r2SCAN predicts that LiBeRuO4 (space group Pnma, orthorhombic) has a largest local moment of 1.38 Bohr magnetons, a saturation magnetization of 0.00 T and a FM stabilisation energy against the most favourable competing order of -106.1 meV per magnetic atom.
HSE06 predicts that AgBiSe2 (space group P6_3mc, hexagonal) has a calculated band-gap energy of 1.1 eV. In the lab, AgBiSe2 (P-3m1) shows a band gap of 0.6 eV (at an unstated temperature).
HSE06+D3 predicts that Al4SiAs2S (space group I-42m, tetragonal) has a volume of 22 Å^3/atom.
PBE gives Mg3N2 (space group R-3c, rhombohedral) a net magnetic moment μ of 0.0 μB per atom.